1T-SnSe2 (space group P-3m1); CHGNet 0.3.0+D3(BJ) (machine-learned potential); average volume per atom: 24.6 Å3/atom; vs measured: volume 25.64 Å³/atom (diffraction)
SnPtS₂Se₂ (space group Pm); DFT (LDA) (remark: doubtful: it relaxed to a cell whose proportions differ from the given one's by over 8%); calculated Eg: 0.08 eV
demicheleite-(I) (BiSI) (space group Pnma); r2SCAN+D3(BJ); a-axis lattice constant: 8.600 Å; b-axis lattice constant: 4.173 Å; cell parameter along the c axis: 10.39 Å; vs measured: a = 8.46, b = 4.14, c = 10.15 Å (diffraction, on the paper's own axes)
PdAu2 (space group I4/mmm), neutral Pd vacancy, 27-atom cell; DFT-PBE; average outward displacement of the defect's nearest neighbors: -0.037 Å; largest host-atom relaxation distance: 0.066 Å
SiC (space group P6₃mc), neutral antisite silicon on the carbon sublattice (Si_{C}) (site 1 of 2), under +3.6% of biaxial strain in the (0001) plane, 32-atom cell, Si-rich; PET-OMAD-S (machine-learned potential); energy of formation: 2.65 eV
Sn₃Si (space group I4̄2d); DFT-PBEsol; average volume per atom: 24.0 Å3/atom
B2 FeRh; DFT-PBEsol; a-axis lattice constant: 2.975 Å; ρ: 10.01 g cm⁻³; avg. NN distance rNN: 2.576 Å; minimum interatomic distance: 2.576 Å; vs measured: a = 2.983 Å (CsCl type)
Na₂S (space group Fm3̄m); PBE+D3(BJ); calculated Eg: 2.73 eV